r2SCAN meta-GGA run on Pb2Li3 (P4/mmm, no. 123) finished: magnetization M = 0.00 μ_B/atom
DFT (PBE) run on AgSr (Pm-3m, no. 221) finished: volume per atom = 30.5 Å³ per atom [measured: AgSr (Pnma): volume 31.59 Å³/atom (diffraction)]
optB86b-vdW run on Cs2SnI6 (Fm-3m) finished: magnetization M = 0.00 μ_B/atom
r2SCAN meta-GGA run on NdPO4 (P6222, no. 180) finished: heat of formation = -3.22 eV per atom [measured: NdPO4 (monazite, P21/c): formation enthalpy -1965 kJ/mol, or -3.394 eV/atom (powder, 298.15 K, high temperature drop solution calorimetry)]
HSE06 hybrid DFT run on InY3Sb4O16 (P2/c, no. 13) finished: calculated bandgap energy = 3.77 eV
HSE06 hybrid DFT run on CsSbN2 (C2/c) finished: calculated bandgap energy = 2.58 eV
r2SCAN+rVV10, averaged at 300 K run on cubic AlSb finished: mean hole effective mass m_h* = 0.38 m_0 [measured: hole mass 0.4 m_e]
r2SCAN+rVV10 run on Bi2SrO4 (C2/m, no. 12) finished: ρ_calc = 7.61 g/cm^3, energy above the convex hull of competing phases = -24 meV/atom, cohesive energy (E_coh) = 4.54 eV per atom [measured: density 7.392 g/cm³ (from XRD lattice parameters)]
HSE06 hybrid DFT run on GaAlSe3 (Cc) finished: calculated direct gap E_g^dir = 2.43 eV
r2SCAN meta-GGA run on InPt2Sr2 (C2/c, no. 15) finished: hyperbolic bandwidth = 0.00 eV, CIELAB chroma = 4, L* colour parameter = 78, a* (+ red, − green) = 0.00, b* value = 4, minimum plasma energy over polarizations = 2.01 eV
r2SCAN meta-GGA run on InPbSeBr (R3m, no. 160) finished: ρ_calc = 6.10 g/cm^3, energy above the convex hull of competing phases = 55 meV/atom, cohesive energy (E_coh) = 2.95 eV per atom
r2SCAN meta-GGA run on Sr2Tl2O3 (R-3m, no. 166) finished: magnetization M = 0.00 μ_B/atom
PBE0 run on Hf4Cs8AsF21 (P3m1, no. 156) finished: magnetization M = 0.00 μ_B/atom
DFT (PBEsol) run on CaMg2Pd (Cmcm) finished: electron-phonon resistivity at 300 K = 9.9 micro-ohm cm
HSE06 hybrid DFT run on MoRbO3F (P1, no. 1) finished: calculated direct gap E_g^dir = 4.56 eV
r2SCAN+rVV10 run on CuY2RbS4 (Cmcm, no. 63) finished: ρ_calc = 4.10 g/cm^3, energy above the convex hull of competing phases = -24 meV/atom, cohesive energy (E_coh) = 5.18 eV per atom
r2SCAN meta-GGA run on Ba2As (R-3m, no. 166) finished: electron-phonon resistivity at 300 K = 22.5 micro-ohm cm
r2SCAN+rVV10 run on HgCuSCl (Pmma, no. 51) finished: heat of formation = -0.50 eV per atom
a symmetry test for piezoelectricity run on NaBaCoH6 (P4/nmm) finished: absolute c-axis piezoelectric strain coefficient d_33 = 0.0 pC/N, highest piezoelectric coupling k² for thickness-longitudinal vibration = 0.0 %, maximum longitudinal piezoelectric coefficient d_33 = 0.0 pC/N, maximum longitudinal piezoelectric stress coefficient = 0.00 C m⁻², max. clamped-film piezoelectric constant e31,f = 0.00 C m⁻², piezoelectric voltage coefficient g_33 along the direction of its maximum = 0 mV m/N
r2SCAN, at 0 K, by one route run on rhombohedral FeBiO3 (R3c, no. 161) finished: spontaneous polarization P_s = 107.5 μC cm⁻² [measured: spontaneous polarisation 100 μC/cm²]
r2SCAN meta-GGA run on OsMg3H8 (C2, no. 5) finished: ρ_calc = 4.12 g/cm^3, cohesive energy (E_coh) = 2.98 eV per atom
DFT-LDA run on Nb2Te (P4/mmm) finished: magnetization M = 0.00 μ_B/atom
DFT (PBEsol) run on Ti2ON (R-3m, no. 166) finished: ω_log = 31.8 meV, defect-free London length λ_L = 39 nm, intrinsic coherence length ξ_0 = 162 nm, Fermi-surface variation of the superconducting energy gap Δ = 39 %, λ_ep⟨(ħω)²⟩ = 726 meV²
r2SCAN+rVV10 run on ReBa3N3 (P63/m, no. 176) finished: current spin polarisation (positive for majority spin) = 0.0 %, rms Fermi velocity = 1.79 10⁵ m/s, minimum plasma energy ħω_p over all directions = 1.27 eV, ρλ = 51.1 10⁻¹⁶ Ω m², ρλ along the best axis = 36.6 10⁻¹⁶ Ω m², ρ_0λ along the worst transport axis = 63.5 10⁻¹⁶ Ω m²